[DFT (PBE)] monoclinic CoGe (remark: doubtful: it includes the strain energy of another functional's geometry): E_form = -0.18 eV atom⁻¹
[PET-OMat-S (machine-learned potential)] LaAlGe (P-6m2): E_form = -0.71 eV atom⁻¹
[DFT (PBEsol)] Li2AgF6 (P42/mnm): E_form = -1.82 eV atom⁻¹
[PET-OMAD-S (machine-learned potential)] Sc4InN5 (I4/mmm): E_form = -1.62 eV atom⁻¹
[MACE-MPA-0 (machine-learned potential)] zinc-blende CrSb: E_form = 0.58 eV atom⁻¹; vs experiment: CrSb (P63/mmc): formation enthalpy -6 kJ/mol (give or take 0.028, at 298 K, by direct synthesis calorimetry)
[DFT (PBEsol)] MnSnNP (P3m1): E_form = 0.04 eV atom⁻¹
[DFT (PBE)] PbZnS2 (R-3m): E_form = -0.46 eV atom⁻¹
[DFT (r2SCAN)] W7Re (C2/m): E_form = 0.01 eV atom⁻¹
[DFT-LDA] MgZnO2 (C2) (remark: doubtful: it includes the strain energy of another functional's geometry): E_form = -2.20 eV atom⁻¹
[MACE-MPA-0 (machine-learned potential)] HgZn2Sn (F-43m): E_form = 0.19 eV atom⁻¹
[PET-OMat-S (machine-learned potential)] zinc-blende AlAs (F-43m): E_form = -0.48 eV atom⁻¹; vs experiment: formation enthalpy -27.8 kcal/mol (298 K)
[DFT-LDA] Tl2O3 (R-3c): E_form = -0.85 eV atom⁻¹; vs experiment: Tl2O3 (Ia-3): formation enthalpy -390.6 kJ/mol (298 K)
[DFT (PBE)] HgSbSe2 (R-3m): E_form = -0.14 eV atom⁻¹
[LAK] rock-salt LaN (Fm-3m): E_form = -1.54 eV atom⁻¹; vs experiment: formation enthalpy -72 kcal/mol, or -1.56 eV/atom (298 K)
[PBE+D3(BJ)] In2TeSe (R3m): E_form = -0.37 eV atom⁻¹
[SCAN] Sn2Pb4C3Ge3 (P3m1) (remark: doubtful: it includes the strain energy of another functional's geometry): E_form = 0.84 eV atom⁻¹